Q: What does r²SCAN give for PtIn8Pb2 (space group P4/mmm)?
A: The net magnetization is 0.0 μ_B/atom.

Task: estimate the r2SCAN+rVV10 result for CCl2Nb2 (space group R-3m, No. 166).
Answer: formation energy -1.2 eV/atom

Task: estimate the HSE result for LaS3Y (space group Pnma, No. 62).
Answer: computed direct band gap 3.43 eV
Measurements on LaS3Y (P21/m) find a band gap of 2.0 eV (at an unstated temperature).

Task: estimate the r2SCAN, averaged at 300 K result for AsPSiZn (space group Pmm2, No. 25).
Answer: average effective mass of holes 0.30 m0

Task: estimate the r²SCAN result for GeLi2S4Zn (space group Pmn21, No. 31).
Answer: computed direct band gap 2.73 eV
In experiments on GeLi2S4Zn (β, monoclinic, Pc), the band gap is 3.49 eV.

Task: estimate the r2SCAN, of the electrons alone, at long wavelengths result for monoclinic fergusonite-type HoNbO4.
Answer: n 2.123 and birefringence Δn 0.115

Q: What does r²SCAN give for delafossite AlCuO2 (space group R-3m, No. 166)?
A: The crystallographic density Dx is 5.14 g/cm³, the signed distance to the hull of all other phases (positive above) is -27 meV atom⁻¹ and the atomisation energy per atom is 5.58 eV/atom.
When AlCuO2 (R-3m) is measured, the density is 5.104 g/cm³ (rhombohedral, X-ray).

Task: estimate the r²SCAN result for Ni3In2Bi (space group P6/mmm).
Answer: cell volume per atom 18 Å3/atom

Task: estimate the r2SCAN+rVV10 result for LiNa2NbSe4 (space group C2, No. 5).
Answer: crystallographic density Dx 4.11 g/cm³, signed distance to the hull of all other phases (positive above) 20 meV atom⁻¹ and atomisation energy per atom 3.83 eV/atom

Task: estimate the r2SCAN+rVV10 result for Cu4S4Ti (space group I-42m, No. 121) (remark: without LO-TO splitting).
Answer: ω_max(Γ) 448 cm⁻¹

Task: estimate the HSE result for Ag2BaMgO8V2 (space group P-3, No. 147).
Answer: computed band-gap energy 4.4 eV

Q: What does a learned potential, quasi-harmonic to first order, on a structure that the potential relaxed and DFT didn't give for B2Cu2Ir5Si (space group P4/mbm, No. 127)?
A: The coefficient of linear thermal expansion parallel to c at room temperature (machine learning force field) is 7.5 ×10⁻⁶ K⁻¹.

Task: estimate the DD-r2SCANH with spin-orbit coupling result for H3S2Tl (space group Pmma, No. 51).
Answer: computed band-gap energy 3.0 eV

Task: estimate the PBEsol, Reuss's bound at 300 K result for Al4C4Zr (space group P-3m1, No. 164).
Answer: bulk modulus in the Reuss approximation at room temperature calculated with the PBEsol functional 175 GPa

Q: What does r²SCAN give for CaNaSbTe3 (space group P3m1, No. 156)?
A: The crystallographic density Dx is 4.83 g/cm³ and the atomisation energy per atom is 3.04 eV/atom.

Q: What does r²SCAN give for BaAl2F8 (space group I-42m)?
A: The cell volume per atom is 14 Å3/atom.